Task: estimate the r²SCAN result for the (001) facet of tetragonal Nb₄O₅ (P4₂/nmc) (4.8 Å film).
Answer: surface energy 2.20 J/m²

Task: estimate the DSH result for trigonal InSiTe₃ (P3̄1m).
Answer: calculated widest gap near the Fermi level 1.166 eV and calculated gap between filled and empty levels 1.166 eV

Q: What does PBEsol+DMFT give for tetragonal V₂Au₃ (P4/nmm)?
A: The largest lasting moment of a d shell in the paramagnet is 2.145 μB and the largest instantaneous moment of a d shell is 2.706 μB.

Q: What does MACE-MPA-0 (machine-learned potential) give for a neutral missing Rb atom (12-fold site) in tetragonal Rb₅NaO₂Te (P4/mmm) (36-atom cell, from the pure elements)?
A: The formation energy is 1.45 eV.

Q: What does r²SCAN give for the (001) facet of monoclinic SrRuPb₂O₆ (P2₁/c) (8.3 Å film)?
A: The density of states within about 0.2 eV of the Fermi level is 0.294 states/eV per atom, the spin polarisation near the Fermi level is -10.16 % and the largest spin moment on one atom is 0.740 μB.

Q: What does MACE-MPA-0 (machine-learned potential) give for tetragonal Y₂SiSe (I4₁/amd)?
A: The shear modulus (Hill average) is 44.16 GPa, the Young's modulus (Hill average) is 108.5 GPa, the elastic constant C11 is 174.4 GPa, the elastic constant C12 is 17.99 GPa, the elastic constant C13 is 18.08 GPa and the elastic constant C33 is 145.2 GPa.

Q: What does HSE give for the (10-10) surface of MnNi5 (P-62m) (11.1 Å film)?
A: The density of states within about 0.2 eV of the Fermi level is 0.230 states/eV per atom, the spin polarisation near the Fermi level is -20.48 % and the largest spin moment on one atom is 3.987 μB.

Task: estimate the GGA-PBEsol result for monoclinic Pt₂GeSi₂ (P2₁/m).
Answer: density of states within about 0.2 eV of the Fermi level 0.312 states/eV per atom

Task: estimate the HSE result for cubic CoFe (Pm3̄m).
Answer: density of states within about 0.2 eV of the Fermi level 0.137 states/eV per atom, spin polarisation near the Fermi level 51.55 % and largest spin moment on one atom 3.289 μB
In experiments on CoFe (Pm-3m), the ordered moment is 2.8 μB (for Fe, ordered alloy, approximate, neutron diffraction and magnetization).

Task: estimate the r²SCAN result for Nb substituting for Ta in TaW (P4/nmm) (1 in 16).
Answer: substitution energy 0.07 eV

Task: estimate the PET-OMat-S (machine-learned potential) result for Hg substituting for In (4-fold site) in In3AlSe6 (Cm) (1 in 12) (remark: doubtful: it includes the strain energy of another functional's geometry).
Answer: substitution energy 1.59 eV

Task: estimate the GGA-PBEsol result for the (10-10) surface of Rh2Ni (P-3m1) (9.1 Å film).
Answer: surface energy 2.62 J/m²

Task: estimate the EV93 result for Sr2MgPd3Ge4 (C222).
Answer: density of states within about 0.4 eV of the Fermi level 0.476 states/eV per atom

Q: What does HSE give for orthorhombic ordered Hf₀.₅Zr₁.₅N (Amm2)?
A: The density of states within about 0.4 eV of the Fermi level is 0.346 states/eV per atom.

Q: What does r²SCAN give for the (110) facet of tetragonal Ti₂Nb₂CN₃ (P4/mmm) (4.3 Å film)?
A: The calculated band gap is 0.00 eV.

Task: estimate the GGA-PBEsol result for monoclinic Cs₂Fe₂IBr₅ (Cm).
Answer: density 4.270 g/cm³, mean distance to the nearest neighbour 2.657 Å, lattice constant a 12.42 Å, lattice constant b 9.441 Å, lattice constant c 6.012 Å and β of the conventional cell 94.07 °

Task: estimate the LDA result for an Y substitutional on Th in rhombohedral ThFeH₆ (R3̄m) (1 in 4).
Answer: net spin moment of the cell 0.999 μB and largest spin moment on one atom 0.345 μB

Q: What does HSE12 give for triclinic YAsS₄ (P1̄)?
A: The calculated smallest direct gap is 2.983 eV.

Q: What does GGA-PBEsol give for Ir4InSe8 (F-43m)?
A: The formation energy is -0.30 eV per atom.

Task: estimate the HSE result for a Ba substitutional on Sr in cubic ordered Sr₀.₇₅Ca₀.₂₅Se (Pm3̄m) (1 in 12).
Answer: calculated widest gap near the Fermi level 2.990 eV and calculated gap between filled and empty levels 2.990 eV

Task: estimate the GGA-PBEsol result for trigonal RhPd₂In₆ (P3̄m1).
Answer: volume 21.2 Å³ per atom

Q: What does GGA-PBEsol give for the (101) facet of tetragonal CaSc₄Ni₅ (P4/mmm) (12.4 Å film)?
A: The work function is 3.57 eV.

Q: What does GGA-PBEsol give for a neutral missing Ga atom in tetragonal InGa₂Al₅N₈ (P4̄m2) (32-atom cell)?
A: The net spin moment of the cell is 3 μB and the largest spin moment on one atom is 0.490 μB.

Q: What does GGA-PBEsol give for a neutral missing Mo atom in hexagonal MoFeGa (P6̄2m) (27-atom cell, from the pure elements)?
A: The formation energy is 2.19 eV.

Task: estimate the r²SCAN result for monoclinic CsKAl₂Te₄ (C2).
Answer: volume 40.0 Å³ per atom

Task: estimate the GGA-PBEsol result for tetragonal Fe₈Pt (I4/mmm).
Answer: formation energy -0.01 eV per atom

Task: estimate the rev-vdW-DF2 result for the (0001) facet of rhombohedral Ti₃Nb₂Al₂ (R3̄m) (13.3 Å film) (remark: doubtful: it includes the strain energy of another functional's geometry).
Answer: surface energy 2.60 J/m²

Task: estimate the HSE result for orthorhombic LaTaO₄.
Answer: volume 13.7 Å³ per atom
As measured, it has a volume of 13.72 Å³/atom (diffraction).

Task: estimate the SevenNet-0 (machine-learned potential) result for Mn2Pt3Ni5 (P4/mmm).
Answer: shear modulus (Hill average) 72.67 GPa, Young's modulus (Hill average) 196.3 GPa, elastic constant C11 378.5 GPa, elastic constant C12 142.0 GPa, elastic constant C13 184.9 GPa and elastic constant C33 232.6 GPa

Task: estimate the SOGGA11 result for a neutral missing Sb atom (site 1 of 3) in tetragonal Sr₂CaPd₃Sb₄ (P4̄m2) (30-atom cell).
Answer: density of states within about 0.4 eV of the Fermi level 0.443 states/eV per atom

Q: What does SCAN+rVV10 give for Zn substituting for Cr (site 1 of 2) in MnCr2TiSe6 (R3) (1 in 6) (remark: doubtful: it includes the strain energy of another functional's geometry)?
A: The substitution energy is 1.16 eV.

Task: estimate the GGA-PBEsol result for the (101̄0) facet of hexagonal ScAgGe (P6̄2m) (7.9 Å film).
Answer: surface energy 1.46 J/m²